{"formula": "TiV2MoO6", "sg": "R3", "xc": "DFT (PBEsol)", "largest spin moment on one atom [μB]": 1.504}
{"formula": "hexagonal AgCu3", "sg": "#194", "xc": "r2SCAN meta-GGA", "density [g/cm³]": 9.539, "mean distance to the nearest neighbour [Å]": 2.571, "lattice constant a [Å]": 5.297, "lattice constant c [Å]": 4.277, "mean distance from the Ag site to its 12 nearest neighbours [Å]": 2.657}
{"formula": "MoCr4Al", "sg": "F-43m", "case": "+1.5% uniaxial strain along [110]", "xc": "SCAN", "density of states within about 0.2 eV of the Fermi level [states/eV per atom]": 0.545}
{"formula": "orthorhombic Ga2AsSb", "sg": "#39", "xc": "SevenNet-0 (machine-learned potential)", "energy relative to the I-42d order [meV/atom]": 0.291}
{"formula": "orthorhombic copper zinc germanium sulfide", "sg": "#40", "xc": "HSE06 hybrid DFT", "computed smallest direct gap [eV]": 1.580, "observed": "Cu2ZnGeS4 (Pmn21): smallest direct gap 2.38 eV (300 K, electrolyte electroreflectance)"}
{"formula": "EuMgAl3", "sg": "I-4m2", "xc": "HISS", "density of states within about 0.2 eV of the Fermi level [states/eV per atom]": 0.207, "spin polarisation near the Fermi level [%]": -7.20, "shear modulus (Hill average) [GPa]": 43.22, "Young's modulus (Hill average) [GPa]": 101.7, "elastic constant C11 [GPa]": 90.99, "elastic constant C12 [GPa]": 30.90}
{"formula": "rhombohedral GeCl3", "sg": "#148", "xc": "rev-vdW-DF2", "volume [Å³/atom]": 30.3}
{"formula": "tetragonal molybdenum monoboride", "case": "2 GPa", "xc": "SCAN+rVV10", "density of states within about 0.2 eV of the Fermi level [states/eV per atom]": 0.302}
{"formula": "Ga2AlP3", "sg": "C222", "xc": "PET-OMat-S (machine-learned potential)", "energy of formation [eV/atom]": -0.49}
{"formula": "TiWCSi", "sg": "R3m", "xc": "MGGAC", "density of states within about 0.2 eV of the Fermi level [states/eV per atom]": 0.683, "mean Fermi velocity [10⁵ m/s]": 3.914}
{"formula": "trigonal GaIrCr", "sg": "#156", "xc": "HSE06 hybrid DFT", "bulk modulus [GPa]": 182}
{"formula": "cubic HfCd6O8", "sg": "#225", "case": "2 GPa", "xc": "HSE06 hybrid DFT", "computed band gap [eV]": 1.58}
{"formula": "Np", "sg": "Im-3m", "xc": "PBEsol+SOC", "remark": "doubtful: it includes the strain energy of another functional's geometry", "energy relative to the Pnma structure [meV/atom]": 384.3}
{"formula": "tetragonal NiRuSc2", "sg": "#123", "xc": "PET-OMat-S (machine-learned potential)", "elastic constant C44 [GPa]": 43.53, "Poisson's ratio (Hill average)": 0.308, "longitudinal speed of sound in a polycrystal [km/s]": 5.413, "transverse speed of sound in a polycrystal [km/s]": 2.849, "elastic Debye temperature [K]": 374.7}
{"formula": "K2S3", "sg": "Cmc21", "case": "+2.4% uniaxial strain along [100]", "xc": "HSE06 hybrid DFT", "computed band gap [eV]": 2.24}
{"formula": "tetragonal Mo3HfN2", "sg": "#99", "xc": "DFT (PBEsol)", "energy of formation [eV/atom]": -0.78}
{"formula": "tetragonal CsBH2F2", "sg": "#115", "case": "ordering with Pmm2 symmetry, 67% of pairs unlike", "xc": "HSE06 hybrid DFT", "volume [Å³/atom]": 18.2}
{"formula": "tetragonal Al5RhTa", "sg": "#123", "xc": "r2SCAN meta-GGA", "density of states within about 0.2 eV of the Fermi level [states/eV per atom]": 0.419, "shear modulus (Hill average) [GPa]": 73.17, "Young's modulus (Hill average) [GPa]": 187.0, "elastic constant C11 [GPa]": 241.6, "elastic constant C12 [GPa]": 68.79, "elastic constant C13 [GPa]": 97.23}
{"formula": "AgCdSeF", "sg": "P4/nmm", "xc": "TM", "computed band gap [eV]": 0.00}
{"formula": "TaIr2", "sg": "Fd-3m", "xc": "r2SCAN meta-GGA", "energy of formation [eV/atom]": -0.24}
{"formula": "monoclinic Mg2ZnS2Se", "sg": "#5", "xc": "r2SCAN meta-GGA", "energy of formation [eV/atom]": -1.28}
{"formula": "triclinic GaHgCl4", "sg": "#2", "case": "1 GPa", "xc": "GW (G0W0@r²SCAN)", "computed band gap [eV]": 4.99}
{"formula": "orthorhombic chlorogermane", "sg": "#36", "case": "2 GPa", "xc": "HSE06+D3", "computed band gap [eV]": 5.98}
{"formula": "tetragonal Ga2CdHf", "sg": "#123", "xc": "MS-PBEl", "energy of formation [eV/atom]": -0.31}